When Ba2PbSnO6 in Fm-3m is calculated with r²SCAN, the V/N is 15 Å3/atom.
We ran PBE+D3(BJ) on PbHg5S6 in Pm, no. 6 and found that its V/N is 27 Å3/atom.
When SnSiO4 in P21, no. 4 (biaxially strained by +1.6% in the (100) plane) is calculated with MACE-MPA-0 (machine-learned potential), the V/N is 19 Å3/atom.
We ran GGA-PBE on Ca2CdGeO5 in Pmm2 and found that its V/N is 20 Å3/atom.
When Mg3MnZn2O6 in P3m1, no. 156 (P3m1 ordering, 12% unlike pairs) is calculated with r²SCAN, the V/N is 12 Å3/atom.
We ran GGA-PBEsol on HfSiC2 in P3m1, no. 156 and found that its V/N is 13 Å3/atom.
We ran LDA on In2AsSb in P-4m2, no. 115 and found that its V/N is 24 Å3/atom.
We ran GGA-PBEsol on InGaAl2N4 in Pm, no. 6 (uniaxial [100] strain of +0.75%) and found that its V/N is 12 Å3/atom.
We ran r²SCAN+D3(BJ) on WHfSe2Te2 in P-6m2, no. 187 (uniaxial [11-20] strain of +2%) and found that its V/N is 25 Å3/atom.
We ran MACE-MPA-0 (machine-learned potential) on MgHgSe10 in C2/m, no. 12 and found that its V/N is 27 Å3/atom.
When BiSb3Se4Te2 in Pm, no. 6 (biaxially strained by +1.6% in the (001) plane) is calculated with PBE+D3(BJ), the V/N is 29 Å3/atom.
We ran r²SCAN on B2 RuAl in Pm-3m, no. 221 (at p = 6 GPa) and found that its V/N is 13 Å3/atom. In the lab, RuAl (Pm-3m) at ambient pressure shows a volume of 13.39 Å³/atom (diffraction).
When Ni2NBr in P3m1, no. 156 is calculated with PET-OMat-S (machine-learned potential), the V/N is 14 Å3/atom.
We ran GGA-PBEsol on BaCuF2Cl2 in R-3m, no. 166 and found that its V/N is 23 Å3/atom.
We ran GGA-PBE on ZrTa2 in I4/mmm and found that its V/N is 20 Å3/atom.
When Sr2SnHfO6 in P4/mmm is calculated with PW91, the V/N is 14 Å3/atom.